Computed values

We ran PBE+D3(BJ) on VMoS4 [P-6m2] and found that its atomic volume is 16.9 A^3/atom.
We ran LDA on TaSi2 [Fddd] and found that its mean density of states in a window of roughly ±0.2 eV centred on EF is 0.299 states/eV per atom.
We ran r²SCAN on SiGe [P1] and found that its lowest zone-centre optic mode frequency (negative when imaginary) is 102.7 cm-1.
We ran GGA-PBEsol on SnZrPb2Se6 [Cm] (sheared by +2.25% between the [100] and [010] axes) and found that its theoretical lowest direct bandgap is 0.803 eV.
We ran SCAN on MoZrSe5 [I4mm] (remark: doubtful: it includes the strain energy of another functional's geometry) and found that its enthalpy of formation is -0.30 eV per atom.
When alpha-quartz germanium(IV) oxide (+1.5% uniaxial strain parallel to [11-20]) is calculated with rigid-ion Morse (force field), the energy difference ΔE with respect to the unstrained lattice is 0.523 meV atom⁻¹ and the longitudinal stress in uniaxial tension (+) or compression (−) is 0.690 GPa.
We ran GGA-PBEsol on a nanosheet of BiSbTe3 and found that its unit-cell edge length a is 4.290 angstrom, its b-axis length is 23.80 angstrom, its avg. NN distance rNN is 2.866 angstrom and its thickness between the outermost atoms is 3.871 angstrom.
When Fe3SSe2 [P63/mmc] is calculated with LDA (remark: doubtful: it includes the strain energy of another functional's geometry), the enthalpy of formation is -0.14 eV per atom.
We ran GGA-PBE on Sn2CdZnO6 [R3] and found that its atomic volume is 12.7 A^3/atom.
We ran MACE-MPA-0 (machine-learned potential) on Ir3Ti3GeSi2 [P-6] (remark: without LO-TO splitting) and found that its highest phonon wavenumber at q = 0 (without LO–TO splitting) is 420 cm-1.
In the lab, BAs (F-43m) shows a volume of 13.63 Å³/atom (diffraction). When boron monoarsenide (BAs) [P63/mmc] is calculated with rev-vdW-DF2, the atomic volume is 18.3 A^3/atom.
When Pb2Mo [P6222] is calculated with MACE-MPA-0 (machine-learned potential), the polycrystalline shear modulus in the Voigt-Reuss-Hill approximation is 30.87 GPa, the Hill-averaged Young's modulus is 80.92 GPa, the second-order elastic constant C11 is 92.31 GPa, the second-order elastic constant C12 is 36.69 GPa, the second-order elastic constant C13 is 69.42 GPa and the second-order elastic constant C33 is 166.9 GPa.
We ran GGA-PBEsol on Al2CuSn [P4mm] and found that its enthalpy of formation is 0.05 eV per atom.
When BiRuFe2O6 [R3] is calculated with GGA-PBE, the mean density of states in a window of roughly ±0.2 eV centred on EF is 0.561 states/eV per atom, the spin polarisation near the Fermi level is -87.33 % and the largest single-site spin moment (m_max) is 3.635 Bohr magnetons.
As measured, unstrained Si3N4 (P31c) has an optical gap of 5.6 eV (powder, diffuse reflectance edge). We ran GGA-PBEsol on alpha-trisilicon tetranitride (+1% (0001) biaxial strain, out-of-plane dimension fixed) and found that its theoretical lowest direct bandgap is 4.462 eV.
As measured, Cu2MnSnS4 (I-42m) has an ordered moment of 4.28 μB (single crystal, for Mn, 2 K, single-crystal neutron diffraction). We ran HSEsol on stannite copper manganese tin sulfide and found that its largest single-site spin moment (m_max) is 4.150 Bohr magnetons.
We ran GGA-PBEsol on GeSiS2Se2 [C2] and found that its theoretical lowest direct bandgap is 1.465 eV.
When AlB3As4 [Imm2] is calculated with PET-MAD-S 1.6+D3(BJ) (machine-learned potential) (remark: doubtful: it relaxed to a cell whose proportions differ from the given one's by over 8%), the lowest zone-centre optic mode frequency (negative when imaginary) is -125.5 cm-1.
We ran GW (G0W0 from PBE) on HgZnS2 [P-4m2] (cell parameters taken from CdHgS2) and found that its theoretical band-gap energy is 0.77 eV.
We ran HSE on AlTiTaO6 [P42nm] and found that its theoretical band-gap energy is 3.54 eV.
We ran GGA-PBEsol on InGaNSb [P3m1] (+3% biaxial strain in the (0001) plane) (remark: doubtful) and found that its average Fermi velocity is 4.100 10⁵ m/s and its energy difference ΔE with respect to the unstrained lattice is 14.97 meV atom⁻¹.
When Eu2Ag3Si5 [Ibam] is calculated with PBE+U, the enthalpy of formation is -0.22 eV per atom.
When GeSiO4 [P21/c] (biaxially strained by -2.4% in the (010) plane) is calculated with rigid-ion Morse (force field), the atomic volume is 8.6 A^3/atom.
When Co5Ge2Si3 [P4/mmm] is calculated with GGA-PBE, the net magnetic moment μ is 0.30 μB per atom.
We ran GGA-PBE on NbZrCSi [R3m] (cell parameters taken from TiNbCSi) and found that its mean density of states in a window of roughly ±0.2 eV centred on EF is 0.585 states/eV per atom and its average Fermi velocity is 4.250 10⁵ m/s.
When GaYO3 [P63/mmc] is calculated with GGA-PBE (remark: without LO-TO splitting), the highest phonon wavenumber at q = 0 (without LO–TO splitting) is 682 cm-1.
We ran GGA-PBE on Si3Al [I4/mmm] (at 8 gigapascals) and found that its mean density of states in a window of roughly ±0.2 eV centred on EF is 0.403 states/eV per atom and its average Fermi velocity is 13.60 10⁵ m/s.
When Al3As2P [P3m1] is calculated with TPSS, the reciprocal of the direction-averaged inverse hole effective mass is 0.294 m0.
In the lab, unstrained CrSBr (orthorhombic layered van der Waals, Pmmn) shows a saturation moment per atom of 0.9167 μB (single crystal, in a saturating field, magnetization). We ran LDA on chromium thiobromide (CrSBr) [Pmmn] (-0.8% uniaxial strain parallel to [001]) and found that its net magnetic moment μ is 1.00 μB per atom.
We ran r²SCAN on AgMo [Cmmm] (+1.2% uniaxial strain parallel to [100]) and found that its mean density of states in a window of roughly ±0.2 eV centred on EF is 0.645 states/eV per atom and its average Fermi velocity is 6.121 10⁵ m/s.
When SnGeTe2 [Imma] is calculated with GGA-PBEsol, the mass per unit volume is 6.515 g/cc, the avg. NN distance rNN is 3.015 angstrom, the unit-cell edge length a is 8.628 angstrom, the b-axis length is 12.21 angstrom and the cell parameter along the c axis is 8.642 angstrom.
When GeSi3 [P-4m2] (biaxially strained by -1% in the (100) plane) is calculated with GGA-PBEsol, the atomic volume is 20.3 A^3/atom.